Calculated properties

Task: estimate the PBEsol result for Pd6NiBi (P4/mmm) (+2% uniaxial strain along [001]).
Answer: net magnetization 0.16 μB per atom

Task: estimate the HSE06 result for HfZr2S2Se4 (P3m1, No. 156) ((0001) biaxial strain, ε = -0.75%).
Answer: calculated bandgap energy 0.86 eV

Q: What does r²SCAN+D3(BJ) give for CdLiI3 (C2/m, No. 12) (+1.6% uniaxial deformation along [100])?
A: The cell volume per atom is 37.2 Å³ per atom.

Task: estimate the r²SCAN result for Ga2Al4FeSc2 (I4/mmm, No. 139).
Answer: density of electronic states g(E) within roughly 0.2 eV on either side of the Fermi level 0.470 states/eV per atom, G_VRH 55.54 GPa, Hill Young's modulus EH 139.4 GPa, C11 174.1 GPa, C12 52.86 GPa and C13 52.91 GPa

Task: estimate the r²SCANh result for CdSc2SnO6 (R3) (-0.5% uniaxial strain along [0001]).
Answer: calculated bandgap energy 4.10 eV

Task: estimate the r²SCAN result for a free-standing 2D crystal of Ge2Bi2Se5.
Answer: electron effective mass 0.13 m0

Q: What does r²SCAN give for Al3InP3Sb (Pmm2, No. 25) (-1% uniaxial deformation along [001])?
A: The calculated smallest direct gap is 1.256 eV.

Task: estimate the SevenNet-l3i5 (machine-learned potential) result for In2Ga2La2O (I4/mmm, No. 139).
Answer: enthalpy of formation -0.94 eV per atom

Q: What does EAM (force field) give for Fe5Co2Ni (Cmm2)?
A: The frequency of the lowest Γ-point optical mode (negative values denote imaginary frequencies) is 23.13 cm-1.

Q: What does rVV10 give for C28F14O6 (P21/c, No. 14)?
A: The calculated density is 2.046 g/cm3, the average nearest-neighbor distance is 1.334 Å, the unit-cell edge length a is 7.046 Å, the b-axis length is 8.459 Å, the c is 19.25 Å and the angle between the a and c axes of the conventional cell is 98.98 degrees.

Q: What does MACE-MPA-0 (machine-learned potential) give for CdCs2GeO4 (I-4, No. 82)?
A: The enthalpy of formation is -1.68 eV per atom.

Q: What does PBEsol give for Al2GaFe5 (P4/mmm, No. 123)?
A: The enthalpy of formation is -0.22 eV per atom.

Task: estimate the PET-MAD-S 1.6 (machine-learned potential) result for B2 PbTe.
Answer: cell volume per atom 31.9 Å³ per atom
In the lab, PbTe (Fm-3m) shows a volume of 33.90 Å³/atom (diffraction).

Task: estimate the HISS result for NiY6Ge2 (P-62m, No. 189) ((10-10) biaxial strain, ε = -1%).
Answer: calculated bandgap energy 0.00 eV

Q: What does LDA give for C7H8S (P21, No. 4) (biaxially strained by +3.6% in the (010) plane, cell otherwise fixed)?
A: The calculated bandgap energy is 3.34 eV.

Q: What does HSE12s give for MnCoP (P-62m) (on the lattice of MnRhP)?
A: The calculated bandgap energy is 0.00 eV.

Q: What does PBEsol give for Ge3Si (P21/m) (+2% biaxial strain in the (001) plane) (remark: without LO-TO splitting)?
A: The highest optical phonon frequency at Γ is 443 cm-1.

Q: What does MACE-MPA-0 (machine-learned potential) give for Li4Au4Ge (I4/mmm, No. 139)?
A: The frequency of the lowest Γ-point optical mode (negative values denote imaginary frequencies) is 35.54 cm-1.

Task: estimate the evGW0@r²SCAN result for CaGe3Te4 (Pm, No. 6).
Answer: onset of the high-absorption region (α ≥ 10/μm) 1.139 eV, 589 nm reflectivity 51.49 %, index of refraction at 589 nm 4.251, extinction coefficient k at 589 nm 2.736, index of refraction at 193 nm 1.084 and extinction coefficient k at 193 nm 1.997

Q: What does GAM give for PbPt5P (P4/mmm, No. 123) (remark: without LO-TO splitting)?
A: The highest optical phonon frequency at Γ is 343 cm-1.

Task: estimate the r²SCAN result for α-Mg ((0001) biaxial strain, ε = +2%) (remark: doubtful: the k-mesh, or the interpolation on it, may be too coarse).
Answer: c 5.111 Å, calculated density 1.743 g/cm3, average nearest-neighbor distance 3.165 Å, d_min(Mg–first shell) 3.165 Å and relative change in the (0001) interplanar spacing -0.727 %
Measurements on unstrained Mg (P63/mmc) find a density of 1.74 g/cm³ (cast). Measurements on unstrained Mg (cph, P63/mmc) find a = 3.21, c = 5.21 Å.

Task: estimate the WC result for AuRbCs4O2Te (P4/mmm, No. 123).
Answer: calculated smallest direct gap 1.307 eV

Q: What does HSE06 give for MoCuO4 (Cmcm, No. 63) (+2.4% uniaxial deformation along [100])?
A: The unit-cell edge length a is 5.767 Å, the b-axis length is 9.290 Å, the c is 5.914 Å, the calculated density is 4.685 g/cm3, the average nearest-neighbor distance is 1.799 Å and the d_min(O–first shell) is 1.695 Å.

Q: What does PBEsol give for HgCuSSe (P3m1)?
A: The enthalpy of formation is -0.11 eV per atom.